Calculated properties

As measured, Cs (Im-3m) has a volume of 111.66 Å³/atom (78 K, diffraction). AM05 gives bcc caesium a V/N of 117.6 Å3/atom. DFT (PBEsol) gives MnSiN2 (manganese silicon nitride) in No. 8 (-4.5% uniaxial strain along [001], other dimensions held) a magnetization M of 0.00 μB/atom. r2SCAN meta-GGA gives silver manganese silicide (Ag2MnSi) in No. 225 an average DOS within approximately ±0.2 eV of the Fermi level of 0.243 states/eV per atom, an average band velocity magnitude at EF of 8.255 10⁵ m/s, a spin polarization P close to the Fermi level of -19.96 % and a largest on-site spin moment of 4.136 μ_B. r2SCAN meta-GGA gives gallium aluminum phosphide (Ga5AlP6) in No. 21 (-2.4% biaxial strain in the (001) plane) (remark: without LO-TO splitting) a maximum zone-center phonon frequency (no LO-TO splitting) of 461 cm^-1. r2SCAN meta-GGA predicts that lanthanum nickel lithium antimonide (La2NiLiSb4) in No. 115 has a V/N of 25.1 Å3/atom. PET-OMat-S (machine-learned potential) predicts that the Mo-Pt-Al compound Mo6PtAl in No. 200 (-1.6% biaxial strain in the (110) plane) has a V/N of 15.3 Å3/atom. HSE06@PBE gives hafnium tin sulfide (HfSn4S10) in No. 164 a theoretical minimum direct energy gap of 2.405 eV. DFT (PBEsol) gives MnSe2O6 in P21/c (-1.5% uniaxial strain along [001]) an electron effective mass of 1.70 m_0. GFN1-xTB (tight binding) predicts that Ga4P3As in P-4m2 (-2.4% biaxial strain in the (001) plane, other dimensions held) has a lowest optical-branch frequency at the BZ center (negative for an imaginary mode) of 60.55 cm^-1. LDA+U gives ordered Mg0.5Cd0.5O in No. 99 (on the lattice of MgGeO2) an average DOS within approximately ±0.2 eV of the Fermi level of 0.250 states/eV per atom and an average band velocity magnitude at EF of 3.481 10⁵ m/s. PET-OMat-S (machine-learned potential) predicts that platinum indium selenide (Pt8In2Se) in No. 123 (remark: without LO-TO splitting) has a maximum zone-center phonon frequency (no LO-TO splitting) of 172 cm^-1. MACE-MPA-0 (machine-learned potential) predicts that TiTa2NbCo8 in R3m has a V/N of 12.7 Å3/atom. rev-vdW-DF2 gives Zr3S2Se4 in No. 164 a ΔHf of -1.48 eV atom⁻¹. DFT (PBEsol) gives the Ru-Pt-Ni compound Ru2PtNi in No. 123 (+2.4% uniaxial strain along [100]) a unit-cell parameter c of 3.778 Å, a ρ_calc of 14.32 g/cm3, an average nearest-neighbor distance of 2.640 Å, a distance from platinum to the closest atom in its first coordination shell of 2.640 Å, a distance from Pt to its farthest first-shell neighbor of 2.678 Å and a mean ε_trans of -0.750 %. PBE+D3(BJ) predicts that cadmium zinc gallium oxide (CdZnGa4O8) in No. 12 (remark: doubtful: it includes the strain energy of another functional's geometry) has a ΔHf of -1.65 eV atom⁻¹. DFT (PBEsol) predicts that copper indium aluminum oxide (Cu3In2AlO6) in No. 12 (-1% uniaxial strain along [100]) has an electron effective mass of 0.51 m_0. DFT (PBE) predicts that the La-Co compound La2Co3 in No. 64 (+2% uniaxial strain along [100]) has a magnetization M of 0.37 μB/atom. HSE06@PBE predicts that indium gallium aluminum antimonide (InGaAlSb3) in No. 44 has a theoretical minimum direct energy gap of 0.835 eV. DFT (PBEsol) predicts that ordered W0.5Mo0.5O3 in No. 4 (-3% biaxial strain in the (001) plane) (remark: doubtful) has an orientationally averaged effective hole mass (harmonic average) of 1.629 m_0. revPBE predicts that MnO2 (manganese(IV) oxide) in No. 102 has a magnetization M of 0.00 μB/atom. PW91 predicts that alpha-elemental bismuth (-3% uniaxial strain along [1-100]) (remark: doubtful) has an average DOS within approximately ±0.2 eV of the Fermi level of 0.101 states/eV per atom. PBE+D3 predicts that a 2D sheet of GeSe2 (germanium(IV) selenide) (+3.2% biaxial strain in its plane) (remark: doubtful: the gap is so narrow that the bands may be crossed or inverted) has a theoretical electronic band gap of 0.10 eV. Vashishta (force field) predicts that alpha-cristobalite silicon(IV) oxide in No. 92 has a lowest optical-branch frequency at the BZ center (negative for an imaginary mode) of 47.68 cm^-1. DFT (PBEsol) gives niobium chromium carbide (NbCr2C3) in No. 189 (at 10 GPa) an average DOS within approximately ±0.2 eV of the Fermi level of 0.545 states/eV per atom. bond-order (force field) gives ordered Cd0.5Zn0.5Te in No. 115 (+2.4% biaxial strain in the (110) plane) a lowest optical-branch frequency at the BZ center (negative for an imaginary mode) of 83.23 cm^-1. DFT (PBE) gives indium gallium aluminum phosphide (InGaAlP3) in No. 156 (-2% biaxial strain in the (0001) plane) a V/N of 22.0 Å3/atom. SevenNet-l3i5 (machine-learned potential) gives L12 triiron aluminide a lowest optical-branch frequency at the BZ center (negative for an imaginary mode) of 189.1 cm^-1. DFT-LDA predicts that Ga2CS in P3m1 (+2% biaxial strain in the (0001) plane) has a lowest optical-branch frequency at the BZ center (negative for an imaginary mode) of 98.72 cm^-1. DFT (PBEsol) gives Ga3Al3PAs5 in No. 156 (remark: doubtful) an electron effective mass of 0.08 m_0. DFT (PBE) predicts that Al4Ga3BN8 in No. 6 has an orientationally averaged effective hole mass (harmonic average) of 0.686 m_0. MACE-MPA-0 (machine-learned potential) predicts that Si2P2O in Cmc21 (-1% biaxial strain in the (001) plane) has an E_strain of 1.583 meV atom⁻¹ and an average of the two in-plane principal stresses (tension taken as positive) of -1.373 GPa. revPBE predicts that NaTiNCl in No. 160 has a V/N of 15.7 Å3/atom.